When Rb2ZnGeSe4 (I-42m, #121) is calculated with PET-OMAD-S (machine-learned potential), the ΔE_f is -0.79 eV/atom.
We ran PET-OMat-S (machine-learned potential) on Sc3Rh3FeCo2Cd3 (Imm2, #44) and found that its volume per atom is 16.3 A^3/atom.
When Ga8N5P3 (P3m1, #156) is calculated with HSE, the calculated energy band gap is 0.00 eV.
When Sr2MnO2Cl2 (I4/mmm, #139) (+1.6% uniaxial strain along [001]) is calculated with PET-OMat-S (machine-learned potential), the volume per atom is 19.6 A^3/atom.
When orthorhombic WP2 is calculated with r²SCAN, the electron-phonon coupling parameter is 0.190 and the mean free path l_e of conduction electrons at 300 K is 16.55 nm.
When the magnesium cadmium oxide Mg4CdO5 (I4/m, #87) is calculated with r²SCAN, the calculated smallest direct gap is 3.972 eV.
We ran HSE on KSO4 (P-1, #2) (remark: doubtful: it relaxed to a cell whose proportions differ from the given one's by over 8%) and found that its volume per atom is 16.4 A^3/atom. Experimentally, it has a volume of 14.60 Å³/atom (diffraction).
When rutile GeO2 (-0.8% uniaxial strain along [001]) is calculated with LDA, the volume per atom is 9.4 A^3/atom. When unstrained GeO2 (P42/mnm) is measured, the volume is 9.20 Å³/atom (diffraction).
We ran rev-vdW-DF2 on the indium lead telluride InPbTe (R-3m, #166) (remark: doubtful: it includes the strain energy of another functional's geometry) and found that its ΔE_f is -0.02 eV/atom.
When CsLaS2O8 (P-3m1, #164) is calculated with WC, the calculated smallest direct gap is 4.930 eV.
When wurtzite ZnSe (+1% uniaxial strain along [11-20]) is calculated with PET-OMat-S (machine-learned potential), the volume per atom is 23.8 A^3/atom. When unstrained ZnSe (P63mc) is measured, the volume is 22.39 Å³/atom (diffraction).
When Cs2H2S (C2/c) is calculated with PET-MAD-S 1.6 (machine-learned potential), the modulus of rigidity (Hill average) is 5.94 GPa, the Hill Young's modulus E_H is 15.80 GPa, the isotropic Poisson ratio (VRH) is 0.330, the longitudinal sound speed in the polycrystalline material is 2.563 km/s, the polycrystalline transverse sound velocity is 1.290 km/s and the θ_D^el is 142.0 K.
We ran r²SCAN on intermetallic NbMoRuPt (Pmmm, #47) and found that its ΔE_f is -0.35 eV/atom.
We ran AM05 on intermetallic Au3AgCu2 (P4/mmm, #123) (remark: doubtful: it includes the strain energy of another functional's geometry) and found that its ΔE_f is -0.05 eV/atom.
When Zr4GaSnN2 (P-6m2) is calculated with GGA-PBEsol, the resistivity ρ at 300 K is 28.6 μΩ cm.
When CoPt7 (Fm-3m) is calculated with HSE (remark: doubtful), the average DOS within approximately ±0.2 eV of the Fermi level is 0.510 states/eV per atom, the electron spin polarization in an energy window around E_F is -13.01 %, the modulus of rigidity (Hill average) is 100.1 GPa, the Hill Young's modulus E_H is 265.6 GPa, the single-crystal elastic constant C11 is 349.4 GPa and the single-crystal elastic constant C12 is 208.4 GPa.